paracostibite CoSbS, V$_{S}$ defect by r²SCAN with HSE06 band edges (remark: further charges may be stable) → transition level above valence band (0/-1) 0.60 eV, transition level below conduction band (0/-1) 0.40 eV
CuInGeSe$_4$ in I-4, N$_{Se}$ defect by r²SCAN+rVV10 with HSE06 band edges → zero phonon line (electron capture at charge 0) 1.05 eV, relaxation energy (electron capture at charge 0) 0.17 eV, mean phonon energy (electron capture at charge 0) 39 meV, lower bound on the Huang Rhys factor (electron capture at charge 0) 4.5, classical barrier to nonradiative capture (electron capture at charge 0) 1.10 eV, emission peak if radiative (electron capture at charge 0) 0.87 eV
Sb in Cmce by r²SCAN+rVV10 → volume 31.9 Å³ per atom [experiment: Sb (R-3m): volume = 30.21 Å³/atom (299 K, diffraction)]
Zr$_5$C$_3$As$_2$ in R-3m, (0001)-oriented surface, top layer half a layer of As, then Zr and C by r2SCAN → mean surface energy 1.95 J/m², mean tensile surface stress averaged over directions 4.0 N/m